Rb2NaMnO4 (P21/m): theory against experiment

Volume: calculated: CHGNet 0.3.0 (machine-learned potential) 18.35 Å³/atom; PBEsol 17.22 Å³/atom; HSE06 17.68 Å³/atom; r²SCAN+U 17.29 Å³/atom; PBE 18.26 Å³/atom; r²SCAN 17.27 Å³/atom | experiment: 17.55 Å³/atom (293 K, diffraction)